Cs2Rh2NiS4, (110) slab, thickness t ≈ 8 Å (ordered-cell indices), Te substitution at the outermost S sites / PBEsol (remark: doubtful) / net moment 0.01 μB per atom
NiC4N2H8O4 [C2/m], atomically thin sheet, 1-layer-thick film / r²SCAN+rVV10 / net moment 0.11 μB per atom
CoPt2Ni3(010) surface [Cm], film thickness 3.9 Å / HSE06 / net moment 1.07 μB per atom
Ir2CoAl(11-20) surface [P3m1], film thickness 4.1 Å / r²SCAN / net moment 0.57 μB per atom
GdScGe [I4/mmm] / PBEsol+SOC / net moment 2.59 μB per atom [expt.: net moment = 2.37 μB/atom (from the magnetisation at 70 kOe)]
Sr2UCu2S5(010) surface [C2/m], film thickness 3.9 Å / HSE12 / net moment 0.20 μB per atom
copper(II) molybdate(100) surface [Cmcm], film thickness 8.4 Å / r²SCAN+rVV10 (remark: doubtful) / net moment 0.14 μB per atom
TiVO4, (110) slab, t_film ≈ 14 Å, surface ∥ parent {112}_tet / HSE06 / net moment 0.17 μB per atom
Co5Ni4Ag3 [Cm] / BEEF-vdW / net moment 0.88 μB per atom
MgNbCo2, (110) slab, ≈11-Å-thick layer / HSEsol / net moment 0.45 μB per atom
CsVMo2O8(10-10) surface [P-3m1], film thickness 14.7 Å / PBEsol / net moment 0.17 μB per atom
Mg3MnO4(100) surface [I4/mmm], film thickness 8.5 Å / r²SCAN (remark: not the ground state) / net moment 0.62 μB per atom
Mn2FeAs [F-43m] / WC / net moment 0.75 μB per atom
Fe4CoAl2 [R-3m] / r²SCAN / net moment 1.43 μB per atom
TaCoNi(100) surface [I4mm], film thickness 4.7 Å / PBEsol / net moment 0.22 μB per atom
Pt6Ni5P(001) surface [Immm], film thickness 17.2 Å / HSE12s (remark: doubtful: the run may have ended in a false, metastable or unconverged electronic or spin state) / net moment 0.68 μB per atom
NiS6F2 [C2/m], atomically thin sheet, 1-layer-thick film / HSE06 (remark: not the ground state) / net moment 0.22 μB per atom
Hf2MnRh, (110) slab, ≈9-Å-thick layer / PBEsol / net moment 0.28 μB per atom
NbCo3, (0001) slab, ≈14-Å-thick layer / PBEsol / net moment 0.29 μB per atom
CuPbF6 [R-3] / MS-PBEl / net moment 0.12 μB per atom
Rh2Co(10-10) surface [P-3m1], film thickness 4.6 Å / HSE06 / net moment 1.59 μB per atom
CrTe2I [C2/m], atomically thin sheet, 2-layer / r²SCAN+D3(BJ) / net moment 0.75 μB per atom
CrAl4, (101) film, about 12 Å thick ({215} on the underlying tetragonal axes), with In for the outermost Al / PBEsol (remark: doubtful) / net moment 0.23 μB per atom
Fe3Si4 [C2/m] / HSE06 / net moment 0.84 μB per atom
LiVSi2O6 [C2/c], (110) surface, 12.5 Å film / r²SCAN+D3(BJ) / net moment 0.20 μB per atom
MnFeS3 [P21/m], (010) surface, 4.8 Å film / r²SCAN / net moment 1.40 μB per atom
SrMnNiAs2(100) surface [I-4m2], film thickness 8.0 Å / r²SCAN / net moment 0.62 μB per atom
InCrO3 [Pnma], (001) surface, 10.3 Å film / r²SCAN+rVV10 (remark: not the ground state) / net moment 0.60 μB per atom
cobalt metal(0001) surface [P6/mmm], film thickness 5.6 Å / PBEsol / net moment 1.73 μB per atom
CeRuAsO [P4/nmm] / r²SCAN / net moment 0.20 μB per atom
LaSmN2 [P4/mmm] / HISS / net moment 1.25 μB per atom
Hf2WTiO8 [Cmm2] / WC / net moment 0.17 μB per atom